Benchmark for Sr2YCu2GaO7 (Ima2)

Volume. Calculations give 12.91 Å³/atom with r²SCAN. Experiment gives 12.97 Å³/atom (diffraction).

Density. Calculations give 5.67 g/cm³ with r²SCAN. In the lab it is 5.678 g/cm³ (single crystal, 153 K, X-ray density, single-crystal X-ray diffraction).